Calculated properties

CrC6O6 in Pnma; vdW-DF2; theoretical least direct gap 3.15 eV
alpha-BeH2 in Ibam; optB86b-vdW; isotropic shear modulus 26.4 GPa; isotropic Young's modulus 59.6 GPa; isotropic Poisson's ratio 0.127; elastic constant C11 52.1 GPa; elastic constant C12 1.8 GPa; elastic constant C13 2.8 GPa
monoclinic Rb$_2$Zn$_3$(SeO$_3$)$_4$ in No. 14; GGA-PBE; volume 19.0 Å³/atom [experiment: volume = 17.32 Å³/atom (293 K, diffraction)]
orthorhombic Ba$_2$TiGe$_2$O$_8$ in No. 35; r2SCANh; theoretical least direct gap 5.47 eV